[r2SCAN] copper germanium sulfide (Cu2GeS3) [#44]: α_a (300 K) = 13.2 ppm/K, linear thermal expansion coefficient α_b at 300 K = 10.7 ppm/K, c-axis CTE at 300 K = 11.2 ppm/K [measured: Cu2GeS3 (diamond type): linear thermal expansion coefficient = 7.2 10⁻⁶/K; Cu2GeS3 (high-temperature, F-43m): linear thermal expansion coefficient = 7.2 10⁻⁶/K (300 K)]
[r2SCAN] anti-Ruddlesden-Popper Ca4P2O: α_a (300 K) = 11.4 ppm/K, linear thermal expansion coefficient α_b at 300 K = 11.4 ppm/K, c-axis CTE at 300 K = 24.0 ppm/K
[r2SCAN] Sc4Ge2O [#139]: α_a (300 K) = 0.7 ppm/K, linear thermal expansion coefficient α_b at 300 K = 0.7 ppm/K, c-axis CTE at 300 K = 39.0 ppm/K
[r2SCAN] Al3ScN4 [#8]: α_a (300 K) = 2.3 ppm/K, linear thermal expansion coefficient α_b at 300 K = 3.8 ppm/K, c-axis CTE at 300 K = 3.9 ppm/K
[r2SCAN] α-tantalum hemicarbide [#164]: α_a (300 K) = 4.4 ppm/K, linear thermal expansion coefficient α_b at 300 K = 4.4 ppm/K, c-axis CTE at 300 K = 4.3 ppm/K [measured: linear thermal expansion coefficient = 7.8 10⁻⁶/K]
[r2SCAN] β-aluminum titanate: α_a (300 K) = -5.7 ppm/K, linear thermal expansion coefficient α_b at 300 K = 8.2 ppm/K, c-axis CTE at 300 K = 18.3 ppm/K [measured: linear thermal expansion coefficient = 1 10⁻⁶/K (ceramic, 298 to 1473 K, polycrystalline average), linear thermal expansion coefficient = 11.5 10⁻⁶/K (single crystal, along c, average coefficient)]
[r2SCAN] Zn7MgO8 [#156]: α_a (300 K) = 4.5 ppm/K, linear thermal expansion coefficient α_b at 300 K = 4.5 ppm/K, c-axis CTE at 300 K = 3.0 ppm/K
[r2SCAN] AlZnPSe [#160]: α_a (300 K) = 5.5 ppm/K, linear thermal expansion coefficient α_b at 300 K = 5.5 ppm/K, c-axis CTE at 300 K = 6.1 ppm/K
[r2SCAN] bismuth sulfate (Bi2(SO4)3) [#15]: α_a (300 K) = 11.2 ppm/K, linear thermal expansion coefficient α_b at 300 K = 2.8 ppm/K, c-axis CTE at 300 K = 26.0 ppm/K
[r2SCAN] AgCd2AlS4 [I-42m]: α_a (300 K) = 8.8 ppm/K, linear thermal expansion coefficient α_b at 300 K = 8.8 ppm/K, c-axis CTE at 300 K = -1.5 ppm/K
[r2SCAN] Ga3InN4 [#8]: α_a (300 K) = 3.7 ppm/K, linear thermal expansion coefficient α_b at 300 K = 3.5 ppm/K, c-axis CTE at 300 K = 4.9 ppm/K
[r2SCAN] alpha-zinc orthovanadate: α_a (300 K) = 20.0 ppm/K, linear thermal expansion coefficient α_b at 300 K = 9.3 ppm/K, c-axis CTE at 300 K = 0.6 ppm/K [measured: linear thermal expansion coefficient = 18.1 10⁻⁶/K (298 to 873 K, mean coefficient), linear thermal expansion coefficient = 13.2 10⁻⁶/K (along c, 299 to 873 K, mean coefficient)]
[r2SCAN] α-quartz silica: α_a (300 K) = 9.2 ppm/K, linear thermal expansion coefficient α_b at 300 K = 9.2 ppm/K, c-axis CTE at 300 K = 5.8 ppm/K [measured: linear thermal expansion coefficient = 13.37 10⁻⁶/K (quartz, in the basal plane, 273 to 353 K), linear thermal expansion coefficient = 14 10⁻⁶/K (low quartz, along c, 273 to 833 K)]
[r2SCAN] GeSi3 [#115]: α_a (300 K) = 3.6 ppm/K, linear thermal expansion coefficient α_b at 300 K = 3.6 ppm/K, c-axis CTE at 300 K = 3.7 ppm/K
[r2SCAN] CuGe2P3 [#44]: α_a (300 K) = 5.8 ppm/K, linear thermal expansion coefficient α_b at 300 K = 7.0 ppm/K, c-axis CTE at 300 K = 8.4 ppm/K [measured: CuGe2P3 (E1, F-43m): linear thermal expansion coefficient = 8.21 10⁻⁶/K; CuGe2P3 (phase not stated): linear thermal expansion coefficient = 8.21 10⁻⁶/K (300 K)]
[r2SCAN] B-tantalum pentoxide [#15]: α_a (300 K) = 3.9 ppm/K, linear thermal expansion coefficient α_b at 300 K = 2.7 ppm/K, c-axis CTE at 300 K = 1.5 ppm/K [measured: Ta2O5 (phase not stated): linear thermal expansion coefficient = 3.6 10⁻⁶/K; Ta2O5 (β (orthorhombic)): linear thermal expansion coefficient = 3.6 10⁻⁶/K (296 K)]